Calculated properties

| Compound | Space group | Functional | Remark | Theoretical band gap [eV] | measured |
|---|---|---|---|---|---|
| K2Ga2Sb2O7 | P-3m1 | HSE06 hybrid DFT | - | 4.3 | - |
| SnAs | Pm-3m, no. 221 | r²SCAN+rVV10 | - | 0.0 | - |
| Ag₂SiP₂ | I-42d, no. 122 | DD-r²SCANH with spin-orbit coupling | - | 0.6 | - |
| CsSbO₂ | C2/c, no. 15 | HSE06 hybrid DFT | - | 3.4 | - |
| BaUO₂Br₆ | P2₁, no. 4 | r2SCAN meta-GGA | - | 1.6 | - |
| cubic BaSnO3 | Pm-3m | GW (G₀W₀@r²SCAN) | - | 3.0 | band gap 3.0 eV (perovskite, approximate) |
| LuHSe | P-6m2 | r2SCAN meta-GGA | - | 1.9 | - |
| Na3AlF6 | Fm-3m | r²SCAN+rVV10 | - | 7.0 | - |
| demicheleite-(I) (BiSI) | - | HSE06 hybrid DFT | - | 2.5 | band gap 1.56 eV (experimental value quoted from Springer Materials) |
| Ba(SCN)Cl | P2₁/m, no. 11 | HSE06 hybrid DFT | - | 5.3 | - |
| NaCl-type HfC | - | r²SCAN+rVV10 | - | 0.0 | - |
| CdRh₂O₄ | Fd-3m, no. 227 | DD-r²SCANH with spin-orbit coupling | - | 2.6 | - |
| GeAs₂ | Pnma, no. 62 | HSE06 hybrid DFT | - | 0.5 | GeAs2 (Pbam): band gap 1.06 eV |
| K₂Lu₂SnO₆ | Cmcm, no. 63 | HSE06 hybrid DFT | - | 4.7 | - |
| NaNbS₂ | P6₃/mmc, no. 194 | G0W0 with spin-orbit coupling | - | 1.2 | - |
| Be₄WO₇ | F-43m, no. 216 | HSE06 hybrid DFT | - | 4.1 | - |
| Li₃Y₄Ir₂I₆ | Pm, no. 6 | r²SCAN+rVV10 | - | 0.0 | - |
| BiGaCl₄ | Cm, no. 8 | HSE06 hybrid DFT | - | 2.4 | - |
| Na₄Mg₅Se₅Cl₄ | Pmmn, no. 59 | HSE06 hybrid DFT | - | 2.8 | - |
| BaPtS₆ | R-3, no. 148 | r2SCAN meta-GGA | - | 0.9 | - |
| Rb₂Tl₃InCr₆O₂₄ | Cm, no. 8 | HSE06 hybrid DFT | - | 2.9 | - |
| SrHI | P4/nmm, no. 129 | G0W0 with spin-orbit coupling | - | 5.1 | - |
| Cu₃SbS₄ | P-43m, no. 215 | DD-r²SCANH with spin-orbit coupling | - | 2.0 | Cu3SbS4 (famatinite, I-42m): band gap 0.74 eV (298 K) |
| benitoite-type BaTiGe₃O₉ | - | HSE06 hybrid DFT | - | 5.1 | - |
| NaBeF₃ | P2₁2₁2₁, no. 19 | HSE06 hybrid DFT | - | 9.6 | - |
| CuSCN | P6₃mc, no. 186 | HSE06 hybrid DFT | - | 3.1 | band gap 3.6 eV |
| LiVMoO₆ | R3, no. 146 | r2SCAN meta-GGA | - | 2.8 | - |
| δ-AlO(OH) | Pmn2₁, no. 31 | HSE06 hybrid DFT | - | 7.9 | - |
| CsSmSe₂ | R-3m, no. 166 | r²SCAN+rVV10 | 4f levels left out | 2.1 | - |
| tetragonal PdO | P4₂/mmc, no. 131 | HSE06 hybrid DFT | - | 1.0 | band gap 0.8 eV |
| NbAu₂ | P6/mmm, no. 191 | r2SCAN meta-GGA | - | 0.0 | - |
| ScNi₄As₂ | P4₂/mnm, no. 136 | DFT (PBE) | - | 0.0 | - |